Computed values

1. TlInSSe (space group R3m): PBE bulk modulus 43 GPa
2. Fe3B (space group Cmcm), lattice parameters set to Re3B values: PBE density of states within about 0.2 eV of the Fermi level 0.678 states/eV per atom, spin polarisation near the Fermi level -42.55 %, largest spin moment on one atom 2.754 μB
3. ordered W0.75Mo0.25S2 (space group Imm2): LDA calculated band gap 0.79 eV [lab value: W0.75Mo0.25S2 (alloy, P63/mmc): band gap = 2.27 eV (1 layer, 300 K, scanning tunnelling spectroscopy)]
4. MgSnO2 (space group P4/nmm): PBE+D3(BJ) volume 14.5 Å³ per atom